Calculated properties

crystal; space group; case; theory; calculated electronic band gap [eV]; measured
SrCuOTe; Cmcm; -; PBE+U; 0.00; -
delta-WN; P6̄m2; -1% equibiaxial strain in (112̄0); DFT (PBEsol); 0.00; -
MnTe; -; two-dimensional structure, constrained to the CuTe lattice; HSE03; 0.00; -
β-Zr₂N₂S; -; under +1.5% shear between [11̄00] and [112̄0]; HSE06@PBE; 1.64; Zr2N2S (P63/mmc): optical gap = 2.9 eV (film, nanostructure, 99 nm, ellipsometry)
Mo3ReS8; Imm2; -2.4% uniaxial strain along [100]; DFT (LDA); 0.00; -
ordered CdS₀.₅Se₀.₅; I2₁2₁2₁; -; hybrid DFT (HSE06); 1.76; -
ordered MoS₁.₅Te₀.₅; P3m1; -3% equibiaxial strain in (0001); GLLB-SC; 1.01; -
Na₄TiP₂O₉; Cmme; ε = +2% along [001], all other strain components zero; DFT (r2SCAN); 3.22; -